Task: estimate the DFT (r2SCAN) result for Sc$_{2}$AgAl in #123 (cell parameters taken from Sc$_{2}$CuAl) (remark: without LO-TO splitting).
Answer: highest optical phonon frequency at Γ 317 cm^-1

Q: What does HISS give for stannite copper zinc germanium sulfide (uniaxial strain ε = +0.8% along [001]) (remark: without LO-TO splitting)?
A: The highest optical phonon frequency at Γ is 407 cm^-1.

Task: estimate the PET-OMAD-S (machine-learned potential) result for Al$_{3}$Ga$_{2}$PAs$_{4}$ in #44 (remark: without LO-TO splitting).
Answer: highest optical phonon frequency at Γ 413 cm^-1

Task: estimate the PET-OMat-S (machine-learned potential) result for Zn$_{6}$S$_{5}$Te in #156 (remark: without LO-TO splitting).
Answer: highest optical phonon frequency at Γ 328 cm^-1

Task: estimate the optPBE-vdW result for CrB-type YSi in Cmcm (-4.5% uniaxial strain along [010]) (remark: without LO-TO splitting).
Answer: highest optical phonon frequency at Γ 357 cm^-1

Q: What does DFT (r2SCAN) give for trigonal CsF$_{6}$LiPb in P312 (remark: without LO-TO splitting)?
A: The highest optical phonon frequency at Γ is 507 cm^-1.

Task: estimate the DFT-PBEsol result for SnSi$_{5}$ in #119 (remark: without LO-TO splitting).
Answer: highest optical phonon frequency at Γ 476 cm^-1

Q: What does DFT (LDA) give for Rb$_{2}$PoI$_{6}$ in #87 (remark: without LO-TO splitting)?
A: The highest optical phonon frequency at Γ is 143 cm^-1.

Q: What does DFT (r2SCAN) give for Ga$_{7}$P$_{2}$As$_{2}$Sb$_{3}$ in #160 (remark: without LO-TO splitting)?
A: The highest optical phonon frequency at Γ is 356 cm^-1.

Q: What does PET-OMAD-S (machine-learned potential) give for Mg$_{3}$STe$_{2}$ in #164 (remark: without LO-TO splitting)?
A: The highest optical phonon frequency at Γ is 287 cm^-1.

Task: estimate the DFT-PBEsol result for Ca$_{3}$N$_{2}$ (calcium nitride) in #164 ((10$\bar{1}$0) biaxial strain, ε$_{∥}$ = +2.4%, ε$_{⊥}$ = 0) (remark: without LO-TO splitting).
Answer: highest optical phonon frequency at Γ 397 cm^-1

Q: What does PET-OMAD-S (machine-learned potential) give for La$_{2}$PAs in #166 (remark: without LO-TO splitting)?
A: The highest optical phonon frequency at Γ is 215 cm^-1.

Task: estimate the PET-OMAD-S (machine-learned potential) result for Au$_{5}$Ag in #65 (uniaxial strain ε = +1% along [010]) (remark: without LO-TO splitting).
Answer: highest optical phonon frequency at Γ 150 cm^-1

Task: estimate the hybrid DFT (HSE06) result for Sc$_{3}$GaAlN$_{5}$ in #107 (cell parameters taken from Sc$_{3}$InAlN$_{5}$) (remark: without LO-TO splitting).
Answer: highest optical phonon frequency at Γ 754 cm^-1

Task: estimate the DFT (LDA) result for Ge$_{4}$S$_{2}$SeTe in #99 (remark: without LO-TO splitting).
Answer: highest optical phonon frequency at Γ 258 cm^-1

Q: What does hybrid DFT (HSE06) give for chalcopyrite CdGeP2 in I-42d (remark: without LO-TO splitting)?
A: The highest optical phonon frequency at Γ is 393 cm^-1.

Q: What does rVV10 give for HfS$_{3}$ (hafnium trisulfide) in #11 (remark: without LO-TO splitting)?
A: The highest optical phonon frequency at Γ is 491 cm^-1.
When it is measured, the highest zone-centre phonon is 524 cm⁻¹ (monoclinic P2_1/m, single crystal, 300 K, Raman).

Q: What does rVV10 give for AlSnSe$_{3}$ in #162 (remark: without LO-TO splitting)?
A: The highest optical phonon frequency at Γ is 284 cm^-1.

Task: estimate the DFT (LDA) result for PbBrI in #166 ((0001) biaxial strain, ε$_{∥}$ = +2%, ε$_{⊥}$ = 0) (remark: without LO-TO splitting).
Answer: highest optical phonon frequency at Γ 133 cm^-1

Task: estimate the hybrid DFT (HSE06) result for SrO2 in Immm (on the lattice of CaO2) (remark: without LO-TO splitting).
Answer: highest optical phonon frequency at Γ 1022 cm^-1
When unstrained SrO2 (I4/mmm) is measured, the highest zone-centre phonon is 865 cm⁻¹ (powder, Raman).

Task: estimate the PET-MAD-S 1.6 (machine-learned potential) result for MgRhAl in #189 (remark: without LO-TO splitting).
Answer: highest optical phonon frequency at Γ 394 cm^-1

Q: What does MACE-MPA-0+D3(BJ) (machine-learned potential) give for GaCl$_{2}$I in #2 (pressure: 1 GPa) (remark: without LO-TO splitting)?
A: The highest optical phonon frequency at Γ is 394 cm^-1.

Task: estimate the HSEsol result for NbC (niobium carbide) in #63 (remark: without LO-TO splitting).
Answer: highest optical phonon frequency at Γ 618 cm^-1

Q: What does DFT-PBEsol give for ScInN$_{2}$ in #160 (remark: without LO-TO splitting)?
A: The highest optical phonon frequency at Γ is 632 cm^-1.